DFT results

According to DFT-r2SCAN, In4Te2SeS (space group Cm) (-2.25% biaxial strain in the (100) plane) has a computed band-gap energy of 0.58 eV. According to DFT-PBEsol, bridgmanite (MgSiO3) (-0.75% uniaxial strain along [100]) has an atomic volume of 8.2 Å^3/atom. In experiments on unstrained MgSiO3 (Pnma), the volume is 8.12 Å³/atom (diffraction). At the DFT-PBEsol level, YInN2 (space group No. 123) shows a C44 of 105.7 GPa. According to PET-OMat-S (machine-learned potential), CrNi3 (space group No. 166) (-2.4% biaxial strain in the (0001) plane) has an atomic volume of 10.5 Å^3/atom. According to PET-OMat-S (machine-learned potential), full-Heusler NbFe2Al (space group Fm-3m) (+1.5% biaxial strain in the (001) plane) (remark: without LO-TO splitting) has a maximum zone-center phonon frequency (no LO-TO splitting) of 333 1/cm. According to DFT-PBE, GeBi2Te4 (space group No. 119) has a formation energy per atom of -0.06 eV atom⁻¹. Measurements on GeBi2Te4 (R-3m) find a formation enthalpy of -114 kJ/mol. At the DFT-PBE level, NaAlH4 (space group I-4m2) shows an atomic volume of 12.2 Å^3/atom. In experiments on NaAlH4 (I41/a), the volume is 11.92 Å³/atom (diffraction). According to PW91, Tl4V2O7 (space group No. 164) (+1% uniaxial strain along [1-100]) has a mh* (harmonic average over directions) of 0.715 m₀. According to SevenNet-0 (machine-learned potential), ordered ZnS0.5Se0.5 (space group No. 156) (-2.4% biaxial strain in the (0001) plane) has an atomic volume of 21.2 Å^3/atom. At the optB88-vdW level, TaW3 (space group No. 40) shows an atomic volume of 16.8 Å^3/atom. At the DFT-r2SCAN level, Pd4Se (space group No. 114) (+1% uniaxial strain along [001]) shows an atomic volume of 15.9 Å^3/atom. According to MACE-MPA-0 (machine-learned potential), In2GaTlTe6 (space group No. 187) (remark: without LO-TO splitting) has a maximum zone-center phonon frequency (no LO-TO splitting) of 161 1/cm. According to DFT-PBE, 3R-MoSSe (space group R3m) (+2% biaxial strain in the (0001) plane, other dimensions held) has a mh* (harmonic average over directions) of 0.711 m₀. At the DFT-PBE level, KBa4Sb3O (space group I4/mcm) shows a G_VRH of 16.48 GPa, an isotropic Young's modulus in the Voigt–Reuss–Hill (VRH) scheme of 40.55 GPa, a C11 of 47.55 GPa, a C12 of 10.73 GPa and a C13 of 15.47 GPa. According to CHGNet 0.3.0 (machine-learned potential), InBiNi2O6 (space group No. 146) has a C44 of 42.83 GPa, a Poisson's ratio (Hill) of 0.323, a polycrystalline P-wave velocity of 4.332 km/s, an aggregate shear-wave velocity VS of 2.213 km/s and a Debye temperature from elastic wave velocities of 322.5 K. At the DFT-PBEsol level, MnPtNi6 (space group No. 225) (-1.2% biaxial strain in the (111) plane) shows a lattice parameter a of 7.087 Å, a volumetric mass density of 11.24 g/cm3, a mean nearest-neighbour distance of 2.490 Å, a distance from platinum to the closest atom in its first coordination shell of 2.490 Å, a largest Pt–ligand distance in the first coordination shell of 2.522 Å and an εzz (z normal to the (111) plane) of 0.697 %. At the MACE-MPA-0 (machine-learned potential) level, RhCu (space group Pmma) (remark: without LO-TO splitting) shows a maximum zone-center phonon frequency (no LO-TO splitting) of 226 1/cm. At the PET-MAD-S 1.6 (machine-learned potential) level, AuCu3Sn4 (space group C2/m) (-0.75% biaxial strain in the (001) plane) shows an atomic volume of 19.6 Å^3/atom. At the DFT-PBE level, Sr2BiNbO6 (space group P4/mmm) shows a DOS near EF (about ±0.2 eV) of 0.120 states/eV per atom. According to DFT-PBEsol, Al8AsP3Sb4 (space group No. 160) (at 4.5 GPa) has a lattice parameter a of 8.080 Å, a cell length c of 19.93 Å, a volumetric mass density of 3.848 g/cm3, a mean nearest-neighbour distance of 2.415 Å, a distance from phosphorus to the closest atom in its first coordination shell of 2.338 Å and a largest P–ligand distance in the first coordination shell of 2.419 Å. According to DFT-PBE, In2GaAlO6 (space group No. 8) has a formation energy per atom of -1.83 eV atom⁻¹. According to DFT-PBE, La2CrAlO6 (space group No. 148) has a volumetric mass density of 6.509 g/cm3, a mean nearest-neighbour distance of 2.032 Å, a lattice parameter a of 5.492 Å, a cell length c of 13.27 Å and a Cr-site bond length averaged over the 6 nearest neighbours of 1.993 Å. According to PET-OMAD-S+D3(BJ) (machine-learned potential), SiO2 (space group No. 227) (-2% biaxial strain in the (110) plane) has a strain energy Es of 10.41 meV per atom and an average in-plane stress (tensile positive) of -4.917 GPa. At the DFT-r2SCAN level, Cd2V2O7 (space group C2/m) (-3.6% biaxial strain in the (001) plane, other dimensions held) shows a mean nearest-neighbour distance of 1.786 Å, a distance from oxygen to the closest atom in its first coordination shell of 1.687 Å and a largest O–ligand distance in the first coordination shell of 1.749 Å.